* monoclinic ammonium metaarsenite (10-1) in P21/c, outermost layer HAs, subsurface HO2: r2SCAN+rVV10 filled surface-state position with respect to the VB maximum 0.27 eV, directionally averaged tensile surface stress 0.2 N/m
* Ti10Si7 in P-31m, (0001) surface, ending in 3 Ti over 3 Si: DFT (r2SCAN) WF 4.01 eV
* C15 SrRh2 (110), outermost layer a half layer of Rh, subsurface SrRh: DFT (r2SCAN) surface relaxation Δz of the outer Rh atoms (relative to the slab center, outward positive) -0.22 Å
* hexagonal BaFe4O7 in P63/m: r2SCAN+U volume per atom 13.3 Å^3/atom [experiment: volume 13.27 Å³/atom (diffraction)]
* delafossite AgInO2 in R-3m, Ag on In's site: hybrid DFT (HSE06) (0/−1) charge transition level above the VBM 1.04 eV, (0/−1) charge transition level below the CBM 0.58 eV
* alpha-quartz GeO2 in P3121, Y on Ge's site next to interstitial H: hybrid DFT (HSE06) (remark: the host may rearrange around Y_Ge–H_i(+2); shallow levels aren't counted) highest stable charge state 2 e
* double perovskite Sr2SmSbO6, H_i center: r2SCAN with HSE06 band edges (remark: further charges may be stable; 4f levels left out) (+1/−1) charge transition level above the VBM 4.17 eV, (+1/−1) charge transition level below the CBM 1.46 eV
* Ca2Bi2Se5 in P-3m1, interstitial H: DD-RSH-CAM (+1/−1) charge transition level above the VBM 1.22 eV, (+1/−1) charge transition level below the CBM 0.30 eV